First-principles data

## cadmium chloride CdCl$_2$, two-dimensional crystal, bilayer, 0° twist, Cl atop Cl
r2SCAN+D3(BJ) results
ionization energy: 8.35 eV

## ordered LiBr$_{0.5}$Cl$_{0.5}$ (R-3m, No. 166), superlattice period 4 + 4
DFT (r2SCAN) results
computed band gap: 5.91 eV

## ordered InSe$_{0.5}$S$_{0.5}$, two-dimensional crystal, bilayer, one layer rotated by 180°, S directly above Se
PBEsol+D3(BJ) results
remark: doubtful
ionization energy: 5.72 eV

## ordered ZrS$_{0.5}$Se$_{1.5}$ (P3m1, No. 156)
DFT (LDA) results
volume: 23.1 Å³ per atom

## indium telluride In$_2$Te$_3$, two-dimensional crystal, bilayer, 0° twist, Te atop In
PBE+D3(BJ) results
work function: 5.27 eV

## ordered CoGe$_{0.5}$Si$_{0.5}$ (Pmn2$_1$, No. 31)
DFT-PBE results
volume: 12.4 Å³ per atom

## manganese indium carbide Mn$_3$InC (Pm-3m, No. 221)
DFT (LDA) results
formation energy: 0.00 eV per atom

## GeSSe, two-dimensional crystal, bilayer, 0° twist, Se atop Ge
HSE03 results
remark: doubtful: so small a gap may close between the k-points
computed band gap: 0.09 eV

## B$_2$S$_2$Te, two-dimensional crystal, bilayer, 180° twist, S on top of S
DFT (r2SCAN) results
density of states within about 0.2 eV of the Fermi level: 0.258 states/eV per atom

## GeSb$_2$Se$_4$, two-dimensional crystal, bilayer, one layer rotated by 180°, Se directly above Ge
DFT (LDA) results
remark: doubtful
work function: 5.73 eV

## ordered Ti$_3$Al$_{0.5}$In$_{0.5}$C (Pmma, No. 51), superlattice period 2 + 2
DFT-PBE results
remark: doubtful: it includes the strain energy of another functional's geometry
formation energy: -0.60 eV per atom

## nickel selenide NiSe (R3m, No. 160)
DFT-PBEsol results
volume: 15.3 Å³ per atom
lab value: NiSe (P63/mmc): volume 15.55 Å³/atom (diffraction)

## ordered Mg$_{0.5}$Cd$_{0.5}$SiAs$_2$ (I-4, No. 82)
DFT (LDA) results
computed band gap: 1.10 eV

## HfZr (P-3m1), 2 + 2 superlattice
DFT-PBEsol results
density of states within about 0.4 eV of the Fermi level: 1.021 states/eV per atom

## InGaSbBi (R3m, No. 160), superlattice period 4 + 4
PBE+D3 results
remark: doubtful: it includes the strain energy of another functional's geometry
formation energy: -0.01 eV per atom

## PbTiN2 (Ima2)
DFT (r2SCAN) results
computed band gap: 2.15 eV